Simulation summary

- SiHF3(ads) → SiF3(ads) + H(ads) on Si-terminated C54-phase TiSi2(111): optB88-vdW//rev-vdW-DF2 (remark: not checked against measurements; a pose with a barely broken bond is lower) reaction energy (each species adsorbed separately) -0.45 eV
- α-cristobalite SiO2(101) with 4.9 single silanols per nm², C atom (in C9H24N3Zr; bonded to 3 H and N; 3.9 Å above the adsorbate-free surface's top heavy atom; one of 2 alike) of the adsorbed product of the step O-H* + Zr(NEtMe)4 → O-Zr(NEtMe)3* + HNEtMe, coverage 0.61 per nm²: r²SCAN on r²SCAN+rVV10 geometries (remark: the product may have lower forms) Bader charge of C (ground state) 0.42 e, Bader charge of C (with the core hole, counting its charge) -0.74 e, adsorbate's gain of Bader electrons with the core hole (which overstates the charge transfer) 0.09
- monoclinic (P21/c) HfO2 with Fe on 12.5% of the cation sites and compensating vacancies on 3.12% of the O sites, stress-free, one quasi-random Hf28Fe4O62 cell: r2SCAN mean static permittivity (at fixed strain) 18.1, lowest principal static permittivity (at fixed strain) 15.6, middle principal static permittivity (at fixed strain) 18.5, highest principal static permittivity (at fixed strain) 20.3
- c-silicon, hydrogen–germanium defect pair (H_i–Ge_Si), charge 0, spin 1/2, about C3v symmetry, nucleus: H with 1 Si at 1.58 Å and 1 Ge at 1.71 Å, part of the defect, 1.71 Å from the atom with the most spin: r²SCAN on HSE06 geometries (remark: this charge is never the stable one; probably depends on the cell's size) isotropic ¹H hyperfine coupling a -42.8 MHz, axial ¹H hyperfine coupling b (A∥ = a + 2b) 9.56 MHz, net spin on the atom (in its Voronoi cell) 0.059 electrons
- polar orthorhombic (Pca21) Hf0.5Zr0.5O2 with Sc on 6.25% of the cation sites and compensating vacancies on 1.56% of the O sites, ε = -2% (biaxial), (001) film, Hf15Zr15Sc2O63 SQS supercell, uniform P reversal along the tetragonal-mediated path: r²SCAN+rVV10 (remark: not checked against measurements) switching barrier 47.7 meV per formula unit, energy of the reversed state relative to the start, with the dopants left in place 6.7 meV per formula unit, spontaneous polarization (half the charge switched along c) 55.8 μC/cm²
- bare amorphous InGaZnO4 substrate, surface Ga atom (bonded to 3 O, and to O of the adsorbate; 2.0 Å below the adsorbate-free surface's top heavy atom) beside intact adsorbed hexafluoroacetylacetone (enol), adsorbed at a surface density of 0.86 × 10¹⁴ per cm²: r²SCAN+rVV10 (remark: one small patch, and a learned potential made the glass; at best metastable, as a reacted form is lower; a bond of the surface opens) shortest bond length Ga-O 1.79 Å, longest bond length Ga-O 1.86 Å, bond length Ga-O (to the adsorbate) 1.90 Å
- the gas-phase dissociation HfCl2Br⁻ → HfCl2 + Br⁻: ωB97M-V//ωB97X-D3(BJ) (remark: not checked against measurements) dissociation energy at 0 K 2.40 eV
- gaseous NbF5(PH3), name: pentafluoro(phosphine)niobium: ωB97M-V without VV10//ωB97X-D3(BJ) (remark: not checked against measurements) mean static electronic polarizability 10.4 Å³
- TiB2 (titanium diboride) [P6/mmm, #191], Cu impurity, chemical-potential range limited by precipitation of the pure elements or by vacancies forming spontaneously, without other compounds as competing phases: PBEsol on r²SCAN geometries (remark: the same calculation in r2SCAN missed its lab check; may not be converged with the cell's size; this route is in doubt) equilibrium activation energy of diffusion by Ti vacancies, from its most stable site (Ti-rich) 13.87 eV, equilibrium activation energy of diffusion by Ti vacancies, from its most stable site (B-rich) 7.20 eV
- O interstitial in an amorphous In-Ga mixed oxide (In:Ga = 1:1 by moles of metal): HSE06 (relaxed in HSE06) (remark: a learned potential made the glass; not checked against measurements, and a related check on crystals missed) standard deviation over sites of the transition level (0/-2) 0.18 eV, standard deviation over sites of the transition level (0/-1) 0.30 eV, standard deviation over sites of the transition level (-1/-2) 0.28 eV, standard deviation over sites of the transition level above valence band (0/-2) 0.19 eV, standard deviation over sites of the transition level above valence band (0/-1) 0.28 eV, standard deviation over sites of the transition level above valence band (-1/-2) 0.32 eV
- wurtzite AlN with Mg on 8.33% of the cation sites and Si on 8.33% of the cation sites, (0001) film at -1% biaxial strain, one quasi-random Al40Mg4Si4N48 cell: PBEsol (remark: not checked against measurements) lattice constant a 3.087 Å, lattice constant c 5.024 Å
- [YF3(H2O)4] dissolved in water, capped octahedral, singlet: ωB97M-V/SMD//B3LYP-D4 with no outer waters HOMO energy -11.724 eV, LUMO energy (may be a diffuse state) 0.502 eV, continuum solvation energy -216.8 kJ/mol, dipole moment 9.61 D
- wurtzite ZnO [P63mc], Si on Zn's site next to a vacancy of Zn, charge +1, spin 1/2, about C1 symmetry, nucleus: Zn with 4 O at 1.94 to 2.00 Å, 2.0 Å from the atom with the most spin, the lower in isotropic coupling's size of 2 such: PBEsol on HSE06 geometries (remark: the isotropic part lacks core polarization) isotropic ⁶⁷Zn hyperfine coupling a -13.6 MHz, axial ⁶⁷Zn hyperfine coupling b (A∥ = a + 2b) -1.74 MHz
- Ta2C (tantalum hemicarbide) [P-3m1, #164], cobalt diffusion via vacancies, on the Ta sublattice, in a pair with one Ta vacancy: RPBE on r²SCAN geometries magnetic moment of Co (in the lowest state) 0.0 μB
- the reaction CHOH* → COH* + H* on Co(0001): harmonic transition-state theory on optB88-vdW//rev-vdW-DF2 (remark: the same calculation in rev-vdW-DF2 missed its lab check on barriers; no saddle was found on the path) log10 of the forward rate constant in s⁻¹ (200 °C) 12.0, log10 of the forward rate constant in s⁻¹ (300 °C) 12.4, log10 of the forward rate constant in s⁻¹ (400 °C) 12.6, log10 of the backward rate constant in s⁻¹ (300 °C, per site at unit coverages) 5.3
- reconstructed hydroxylated hexagonal La2O3(0001) with OH groups after adsorption of 5.0 HCl/nm², in-plane supercell area: 1.20 nm2: r²SCAN+rVV10 (remark: a rebuilt layer, which a real surface needn't reach) shift of the vacuum level from the unmodified surface (against the potential deep in the slab) 3.08 eV
- interstitial H near the strained-Si0.5Ge0.5/Si(001) interface (pseudomorphic), 1.4 Å from interface 1 into the Si, q = +1: bonded to 2 Si, q = -1: bonded to 1 Si: HSE06 (remark: one site in one model) net spin moment (charge state -1) 0.00 μB, length of the H atom's shortest bond, to Si (charge state -1) 1.647 Å, intrinsic atomic orbital (IAO) charge of the H atom (charge state -1) -0.23 e
- dissociative electron attachment to gas-phase InHF yielding F⁻ and InH: B2GP-PLYP-D3(BJ)//ωB97X-D3(BJ) (remark: not checked against measurements) thermochemical threshold energy at 0 K 0.20 eV
- zinc-blende gallium phosphide [F-43m, #216], gallium self-interstitial (Ga_i), charge +2, spin 1/2, about Td symmetry, nucleus: Ga with 4 P at 2.34 to 2.45 Å, 4.86 Å from the atom with the most spin, mean of 4 alike: HSE06 (remark: the isotropic part lacks core polarization) isotropic ⁶⁹Ga hyperfine coupling a 175 MHz, axial ⁶⁹Ga hyperfine coupling b (A∥ = a + 2b) 17.7 MHz
- amorphous In-Ga-Zn oxide (In:Ga:Zn = 2:1:1), O atom (of a hydroxyl; neighbours Zn at 2.06 Å (which has 5 O), Ga at 2.08 Å (5 O), In at 2.12 Å (6 O); H at 0.997 Å; 1.0 Å from the defect) at interstitial H (charge +1; as a hydroxyl; nearest metals Zn at 2.5 Å, Ga at 2.5 Å, In at 2.6 Å, Ga at 2.7 Å and In at 2.8 Å), 1 eV broadening, energy scale calibrated to ZnO's measured peak: LAK with a full core hole on r²SCAN geometries (remark: not checked against measurements; a learned potential made the glass) peak cross-section of the O K-edge absorption (1st of 2 peaks) 1.28 Mb, peak cross-section of the O K-edge absorption (2nd of 2 peaks) 1.22 Mb
- gas-phase ligand exchange via proton transfer Rh(CH2CHCH2)3 + CH3CH(CH3)OH → Rh(CH3CH(CH3)O)(CH2CHCH2)2 + CH3CHCH2: ωB97M-V//ωB97X-D3(BJ) Eckart tunneling factor at the highest transition state (100 °C) 1, Eckart tunneling factor at the highest transition state (200 °C) 1, Eckart tunneling factor at the highest transition state (300 °C) 1, Eckart tunneling factor at the highest transition state (400 °C) 1
- Cu diffusion along the Σ7 (321)[-111] symmetric tilt grain boundary in fcc Au: PBEsol (remark: the same calculation in r2SCAN missed its lab check) segregation energy from its most stable site in bulk Au (negative if bound) -0.14 eV
- elementary step CH3Br* + * → CH3* + Br* on Mo(111): r²SCAN+rVV10//rev-vdW-DF2 (remark: not checked against measurements) reaction energy (each species adsorbed separately) -2.66 eV
- model native oxide of Mo: a-MoO3, 4.1 OH nm⁻², reaction MoO2Cl2 → MoO2Cl* + Cl*, surface cell area 1.46 nm², p = 10 Pa: transition-state theory on ωB97M-V//r²SCAN+rVV10 (remark: r2SCAN+rVV10 missed its lab check on sticking probabilities; a lower path may exist; from a constrained structure, not a true saddle; one patch of a glass that a learned potential made; the product can fall back, so it assumes a further step that takes 1 s; the product isn't quite the equation's; with estimated vibrations) log10 of the net rate per site in s⁻¹, ignoring competing reactions (150 °C) -10.1, log10 of the net rate per site in s⁻¹, ignoring competing reactions (250 °C) -10.8, log10 of the net rate per site in s⁻¹, ignoring competing reactions (350 °C) -11.2, log10 of the net rate per site in s⁻¹, ignoring competing reactions (450 °C) -11.5
- In-Ga-Zn oxide (amorphous, 3:1:2 metal atomic ratio), O atom (bonded to 1 In, 2 Ga and 1 Zn at 1.85 to 2.36 Å), pristine, quenched model 6: r2SCAN (remark: such values missed their lab check; a learned potential made the glass) quadrupole coupling C_Q of ¹⁷O -2.69 MHz, field-gradient asymmetry η 0.57
- Ni(CH2CHCH2) on the Al-precovered (12.8 atoms nm⁻²), Al/Ni-terminated NiAl(110) surface, periodic surface cell of 0.94 square nanometres: rev-vdW-DF2 (remark: this method missed its lab check on clean surfaces; it binds differently on the clean surface) change in adsorption energy from the clean surface (positive if weaker) -1.40 eV
- NaPd3Si2 [Imm2, #44], r2SCAN cell and atomic positions, with b > a > c: r2SCAN product ρλ of resistivity and mean free path (constant mean free path, along a) 33.1 ×10⁻¹⁶ Ω m², product ρλ of resistivity and mean free path (constant mean free path, along b) 25.6 ×10⁻¹⁶ Ω m², product ρλ of resistivity and mean free path (constant mean free path, along c) 28.6 ×10⁻¹⁶ Ω m², product ρλ of resistivity and mean free path (constant mean free path, from the conductivity's mean over directions) 28.8 ×10⁻¹⁶ Ω m²
- amorphous oxide of In and Ga in the atomic ratio 1:2, In atom (bonded to 5 O at 2.10 to 2.20 Å), pristine, quenched model 1: r2SCAN (remark: such values missed their lab check, which had only other elements; a learned potential made the glass) quadrupole coupling C_Q of ¹¹⁵In 148 MHz, field-gradient asymmetry η 0.67
- Pb2ZrTiO6 (PZT 50/50) [R3m, #160], carbon at an interstitial site (C_i): r2SCAN distance from the C atom to its nearest neighbour, O (charge +4) 1.29 Å, distance from the C atom to its nearest neighbour, O (charge -2) 1.44 Å
- In-Ga-Zn oxide (amorphous, 2:1:2 metal atomic ratio), metal atom (of those within 4 Å) whose 1s level changes most at an O vacancy (charge +2): HSE06 on r²SCAN geometries (remark: such values missed their lab check, which had only other elements; a learned potential made the glass; some sites include a lasting rearrangement of the glass) size of the quadrupole coupling C_Q of ¹¹⁵In (mean over 9 sites where that is In) 339 MHz, size of the quadrupole coupling C_Q of ¹¹⁵In (lowest of 9 sites where that is In) 235 MHz, size of the quadrupole coupling C_Q of ¹¹⁵In (highest of 9 sites where that is In) 675 MHz, scatter (1σ) of the size of the quadrupole coupling C_Q of ¹¹⁵In (over 9 sites where that is In) 137 MHz, size of the quadrupole coupling C_Q of ¹¹⁵In (mean over the 3 sites where it's bonded to 4 O) 413 MHz, size of the quadrupole coupling C_Q of ¹¹⁵In (mean over the 4 sites where it's bonded to 5 O) 306 MHz
- HfO2 [Pca21], vacancy of O, on the O site with 4 Hf neighbours at a mean 2.18 Å, net spin 1 μB at charge +1 and 0 μB at charge 0, in a metastable form at charge +1: DD-r²SCAN (remark: such values missed their lab check) relaxation energy (charge +1, from the geometry of charge 0) 1.06 eV, Huang Rhys factor (charge +1, from the geometry of charge 0) 34, effective phonon energy (charge +1, along the +1/0 configuration coordinate) 25 meV, relaxation energy (charge 0, from the geometry of charge +1) 1.04 eV, Huang Rhys factor (charge 0, from the geometry of charge +1) 33, effective phonon energy (charge 0, along the +1/0 configuration coordinate) 26 meV
- Ta5N6 [P63/mcm, #193]: r2SCAN bulk modulus 306 GPa; vs observed: bulk modulus = 287 GPa (powder, synchrotron XRD in a diamond anvil cell to 41 GPa)